Simulation summary

Q: What does r²SCAN give for Al4 Nb1 Ta2 W2 [#12]?
A: The volume is 16.3 Å³/atom.

Q: What does HSE give for Bi1 Lu1 O6 Sr2 [#12] (biaxial ε∥ = -1.6%, (010) plane)?
A: The volume is 14.3 Å³/atom.

Task: estimate the optPBE-vdW result for Cu11 Rh1 [#12].
Answer: volume 12.4 Å³/atom

Experimentally, unstrained MgMoO4 (C2/m) has a volume of 13.23 Å³/atom (293 K, diffraction).
Q: What does r²SCAN give for beta-magnesium molybdate (biaxial ε∥ = -2.25%, (001) plane)?
A: The volume is 12.9 Å³/atom.